Computed values

At the HSE06@PBE level, a zirconium(IV) sulfide(001) slab (space group #14) (12.4 Å film) shows a calculated band-gap energy of 2.02 eV. As measured, bulk ZrS2 (phase not stated) has a band gap of 1.68 eV (single crystal, 298 K, indirect, E perpendicular to c, optical transmission).
According to DFT-LDA, a nanosheet of ordered SnPtSe3.5S0.5 has a hole effective mass (harmonic mean over directions) of 0.376 m_e and a mixing enthalpy ΔH_mix with respect to SnPtS4 and SnPtSe4 in the same 2D structure of 5.688 meV atom⁻¹.
According to revPBE, a ZrSiC2(11-20) slab (space group #186) (6.6 Å film) has an electron affinity χ of 2.41 eV.
According to rev-vdW-DF2, a sheet of PbSnO2 (space group P4mm) (2 layers) (remark: doubtful) has an electron affinity χ of 2.16 eV.
At the DFT (PBE) level, the (001) surface of Ag2Ni3Sn2 (space group C2/m) (14.9 Å film) (remark: doubtful: it includes the strain energy of another functional's geometry) shows a surface energy of 1.15 J m⁻².
According to DFT (PBE), an ordered CdSe0.2Te0.8(11-20) slab (space group #160) (9.2 Å film) has a calculated band-gap energy of 1.33 eV. Measurements on bulk CdSe0.2Te0.8 (alloy, F-43m) find a band gap of 1.43 eV (photoluminescence).
According to DFT (PBE), the (10-10) surface of Hf3As2S3 (space group P-62m) (18.6 Å film) has a DOS within ~0.2 eV of EF of 0.141 states/eV per atom.
According to DFT (PBE), a substitutional carbon impurity at the nitrogen site (C_N) (next to 6 Nb) in Nb3VN4 (space group #187) (25% C) has a DOS within ~0.4 eV of EF of 0.382 states/eV per atom.
According to DFT (PBEsol), CSi3 (space group R3m) has an a-axis lattice constant of 3.298 angstrom, a length of lattice vector c of 18.07 angstrom, a volumetric mass density of 2.817 g/cm^3, a mean nearest-neighbour distance of 2.015 angstrom and a shortest interatomic contact of 1.909 angstrom.
At the PBE+D3(BJ) level, a substitutional tantalum impurity at the tungsten site (TaW) (next to 3 S and 3 Se) in ordered WS1.5Se0.5 (space group #156) (1 in 8) (remark: doubtful) shows a net spin magnetisation per cell of 0.142 μB and a largest atomic spin magnetic moment of 0.022 μB.
At the PET-OMat-S (machine-learned potential) level, a dihafnium sulfide(10-10) slab (space group #194) (8.8 Å film) shows a surface energy of 1.86 J m⁻².
At the DFT (PBE) level, 3R-CaSi2 (space group R-3m) (remark: doubtful) shows a DOS within ~0.4 eV of EF of 0.215 states/eV per atom.
At the SCAN level, a neutral vacant titanium site (VTi) in TiMo3N4 (space group #187) (32-atom cell) shows a DOS within ~0.4 eV of EF of 0.377 states/eV per atom.
According to DFT (r2SCAN), a TiNiGe(010) slab (space group #62) (7.5 Å film) has an electron work function of 4.46 eV.
According to PET-OMat-S+D3(BJ) (machine-learned potential), a sheet of WSSe (space group P-3m1) (1 layer) has a cleavage energy of 0.55 J m⁻².
According to DFT-LDA, a sheet of graphite (C) (space group P63/mmc) (1 layer) (remark: doubtful) has an electron work function of 4.45 eV. In the lab, C (graphene, P63/mmc) shows a work function of 4.39 eV (monolayer, threshold X-PEEM).
At the WC level, Ti2CN (space group #166) shows a DOS within ~0.4 eV of EF of 0.310 states/eV per atom.
At the DFT (r2SCAN) level, MgSnSiO5 (space group Amm2) shows a volumetric mass density of 4.693 g/cm^3, a mean nearest-neighbour distance of 1.862 angstrom, an a-axis lattice constant of 9.824 angstrom, a cell length b of 3.707 angstrom, a length of lattice vector c of 9.758 angstrom and an average bond length from Si to its 6 closest atoms of 1.848 angstrom.
According to DFT (PBEsol), a MnP-type platinum silicide(001) slab (11.8 Å film) has a mean nearest-neighbour distance of 2.405 angstrom, a film thickness (nucleus to nucleus) of 10.80 angstrom and a shortest interatomic contact of 2.368 angstrom.
According to r²SCAN+rVV10, PtAu (space group #187) has a Fermi-surface average of vF of 8.088 10⁵ m/s.
At the MACE-MPA-0+D3(BJ) (machine-learned potential) level, ordered InP0.4As0.4Sb0.2 (space group #119) shows an elastic modulus C44 of 30.81 GPa, a VRH Poisson's ratio of 0.341, an estimated Vickers hardness (empirical correlation) of 3.224 GPa, a polycrystalline longitudinal elastic wave velocity vl of 4.096 km s⁻¹, a polycrystalline transverse sound velocity of 2.014 km s⁻¹ and a Debye temperature derived from elastic moduli of 220.1 K.
According to r²SCAN+D3(BJ), ZrSn2S3Se3 (space group #8) has an average spacing between adjacent layers of 6.098 angstrom.
At the DFT (PBEsol) level, CrMnTe2 (space group #164) shows a ΔEf of 0.01 eV/atom.
According to SevenNet-0+D3(BJ) (machine-learned potential), a substitutional tungsten impurity at the molybdenum site (WMo) (site 1 of 4) in ordered MoS1.25Se0.75 (space group #156) (1 in 12) has a ΔE_sub of 0.17 eV.
According to DFT (r2SCAN), an ordered In0.6Al0.4As0.4Sb0.6(100) slab (space group #44) (6.7 Å film) (remark: doubtful: it includes the strain energy of another functional's geometry) has a surface energy of 0.59 J m⁻².
At the rev-vdW-DF2 level, a nanosheet of HfSn2S5Se (space group #8) (2 layers) (remark: doubtful) shows an IP of 6.34 eV.
At the DFT-LDA level, a substitutional tin impurity at the gallium site (SnGa) in ordered Ga0.5Al0.5N (space group #31) (1 in 8) (remark: doubtful: it includes the strain energy of another functional's geometry) shows a ΔE_sub of 3.59 eV.
At the DFT (PBEsol) level, a neutral vacant magnesium site (VMg) in KMgP (space group #129) (24-atom cell) (remark: doubtful: the moment doesn't fit the electron count, so bands are partly filled on this k-mesh) shows a calculated maximum gap around the Fermi energy of 1.487 eV and a calculated gap between the highest occupied and lowest unoccupied levels of 0.000 eV.
According to DFT (PBEsol), Zr3GeO8 (space group #121) has a ΔEf of -3.13 eV/atom.
According to DFT (PBE), orthorhombic tridymite (silicon dioxide) (space group #20) has a calculated band-gap energy of 5.61 eV. Experimentally, SiO2 (phase not stated) has a band gap of 9.0 eV (indirect).
According to DFT (PBE), a substitutional iodine impurity at the tellurium site (ITe) in BaCd2CTe (space group #156) (1 in 6) (remark: doubtful: the moment doesn't fit the electron count, so bands are partly filled on this k-mesh) has a net spin magnetisation per cell of 0.556 μB and a largest atomic spin magnetic moment of 0.015 μB.
At the optB88-vdW level, ordered Sn0.625Si0.375 (space group #215) shows a ΔEf of 0.15 eV/atom.